First-principles data

crystal; symmetry; case; theory; atomic volume [Å^3/atom]; measured
LaLuCu2O2Te2; P4mm; -; r2SCAN; 19.2; -
BaBiBS4; C2/m; -; LDA; 22.9; volume = 24.76 Å³/atom (293 K, diffraction)
ZnTlAlSeTe3; P1; -; r2SCAN; 31.4; -
AlHf4N4; I4/m; under an applied pressure of 4 GPa; r2SCAN; 12.0; -
LuNi2Si2; I4/mmm; -; PBEsol; 14.1; -
CuInSnTe3Se; P1; -; r2SCAN; 31.7; -
Sn4S2SeTe; C2/m; -; PET-OMat-S (machine-learned potential); 27.5; -
Ta2WGe6; C222; -; r²SCAN+rVV10; 15.7; -
Ni2AuCd; P4/mmm; -; r2SCAN; 14.2; -
WC-type MoC; -; (10-10) biaxial strain, ε = +2%; PET-OMAD-S (machine-learned potential); 10.4; -
ordered Sc0.5In0.5N; R3m; -; r2SCAN; 15.1; -
NiAs-type TiSe; -; (11-20) biaxial strain, ε = +2%; HSE06; 17.0; unstrained TiSe (P63/mmc): volume = 17.06 Å³/atom (diffraction)
B4PAsSb2; Pmm2; under an applied pressure of 6 GPa; HSE06; 14.5; -
ScAgGa; P-6m2; -; HSE06; 18.7; -
B3 MgSe; -; -; PET-OMat-S (machine-learned potential); 27.0; -
Ge2TeSe6; C2/m; -; r²SCAN+rVV10; 24.5; -
Au2Pd2SnSb; I4mm; -; SOGGA11; 19.4; -
V2AuC; R3m; -; HSE06; 12.2; -
KLiS; P4/nmm; -; HSE06; 21.6; -
ordered Mg0.5Cd0.5Pt; I4/mmm; -; r²SCAN+SOC; 16.3; -
Nb6BiSb; Pm-3; -; PET-OMAD-S (machine-learned potential); 18.3; -
PdGeTe; F-43m; -; HISS+SOC; 21.9; -
scheelite-type BaWO4; -; -; r2SCAN; 16.9; -
ZnSb2Te; R3m; -; r²SCAN+D3(BJ); 31.0; -